| Compound | Space group | Method | Energy of formation [eV per atom] | observed |
|---|---|---|---|---|
| TiGa₂ | Cmmm, #65 | r²SCAN | -0.5 | - |
| Hf₂Al₃C₄ | P3m1, #156 | r²SCAN | -0.6 | - |
| NiHf₂Te₂ | I4/mmm, #139 | r2SCAN+rVV10 | -0.5 | - |
| TmIrPt | Imma, #74 | GGA-PBE | -0.9 | - |
| BaMnN₂ | Cmce, #64 | r²SCAN | -0.8 | - |
| ordered K₀.₅Na₀.₅CrO₂ | Imma, #74 | r²SCAN | -2.1 | - |
| KVO₂F | Pmm2, #25 | r²SCAN | -2.7 | - |
| Ba₂FeN₃ | Cmce, #64 | r²SCAN | -0.6 | - |
| LiTl₂ | I4/mmm, #139 | r²SCAN | -0.1 | - |
| KIr₂Si₂ | I4/mmm, #139 | r²SCAN | -0.6 | - |
| ZrP₂ | Pnma, #62 | LDA | -1.1 | - |
| KBaRe2O6 | P4/mmm | r²SCAN | -2.1 | - |
| LaTiTaO₆ | P312, #149 | HSE | -3.3 | - |
| LaSCl | P2₁/c, #14 | GGA-PBE | -2.3 | - |
| Zr₃Zn | Pm3̄m, #221 | r²SCAN | -0.1 | - |
| A15 V₃Sb | - | GGA-PBEsol | -0.3 | - |
| ordered Ba₀.₅Ca₀.₅F₂ | I4₁/amd, #141 | GGA-PBE | -3.9 | - |
| TlCuNiF₆ | F4̄3m, #216 | r2SCAN+U | -1.9 | - |
| Fe₃Ir₂ | I4/mmm, #139 | r²SCAN | -0.1 | - |
| VO(SO₄) | Cc, #9 | r2SCAN+U | -1.9 | VO(SO4) (phase not stated): formation enthalpy -1.938 eV/atom (298 K) |
| RbBF₄ | I4₁/amd, #141 | GGA-PBE | -3.0 | RbBF4 (Pnma): formation enthalpy -1880 kJ/mol, or -3.247 eV/atom (298.15 K, National Bureau of Standards critical evaluation of thermochemical measurements) |
| AgNiPdF₅ | Pm, #6 | r2SCAN+U | -1.6 | - |
| Cs₄TaS₄Cl | Pmc2₁, #26 | r²SCAN | -1.6 | - |
| K₄Cu₄Co₃S₈ | P1, #1 | r²SCAN | -0.8 | - |
| LiCoAl₂ | Fm3̄m, #225 | GGA-PBE | -0.4 | - |
| Cs₂KAgCl₆ | Fm3̄m, #225 | r²SCAN | -1.5 | - |
| Cs₃Sb₂I₆Cl₃ | C2/c, #15 | HSEsol | -1.2 | - |
| NaH₂SO₄(HSO₄) | P1, #1 | r2SCAN+rVV10 | -1.4 | - |
| ordered RbI₀.₈Br₀.₂ | P6̄m2, #187 | r2SCAN+rVV10 | -1.7 | - |
| Tl₂TiCl₅ | Cmmm, #65 | r²SCAN | -1.5 | - |
| Zr₂MnIrSi₂ | Pmn2₁, #31 | r²SCAN | -1.0 | - |
| Rb2Pt4AgTl3 | P-4m2 | r²SCAN | -0.1 | - |